Calculated properties

DFT (PBEsol) run on BaCN2 (space group R-3m), window: 120 400 finished: strongest Raman line between 120 and 400 cm⁻¹ = 212 cm⁻¹, scattering efficiency of the strongest Raman line between 120 and 400 cm⁻¹ = 990.7 10⁻⁹ per cm and steradian, scattering efficiency of all the Raman lines between 120 and 400 cm⁻¹, longitudinal ones aside = 990.7 10⁻⁹ per cm and steradian, share of the strongest Raman line between 120 and 400 cm⁻¹ in the spectrum's area = 87 %, highest vibration at Γ, without the longitudinal shift = 1986 cm⁻¹ [expt.: BaCN2 (tetragonal, I4/mcm): highest zone-centre phonon = 1960 cm⁻¹ (powder, FT-IR)]
DFT (PBEsol) run on Cs4PbF6 (space group R-3c), window: 120 400 finished: strongest Raman line between 120 and 400 cm⁻¹ = 317 cm⁻¹, scattering efficiency of the strongest Raman line between 120 and 400 cm⁻¹ = 20.7 10⁻⁹ per cm and steradian, scattering efficiency of all the Raman lines between 120 and 400 cm⁻¹, longitudinal ones aside = 40.5 10⁻⁹ per cm and steradian, share of the strongest Raman line between 120 and 400 cm⁻¹ in the spectrum's area = 31 %, highest vibration at Γ, without the longitudinal shift = 317 cm⁻¹
DFT (PBEsol) run on Rb2(N3)Br (space group I4/mmm), window: 120 400 finished: strongest Raman line between 120 and 400 cm⁻¹ = 162 cm⁻¹, scattering efficiency of the strongest Raman line between 120 and 400 cm⁻¹ = 534.0 10⁻⁹ per cm and steradian, scattering efficiency of all the Raman lines between 120 and 400 cm⁻¹, longitudinal ones aside = 534.0 10⁻⁹ per cm and steradian, share of the strongest Raman line between 120 and 400 cm⁻¹ in the spectrum's area = 76 %, highest vibration at Γ, without the longitudinal shift = 2109 cm⁻¹
r2SCAN+rVV10 run on CsPO2S (space group P2_1/c, monoclinic) (remark: with a line 81% as strong at 164 cm⁻¹) finished: strongest Raman line between 120 and 400 cm⁻¹ = 239 cm⁻¹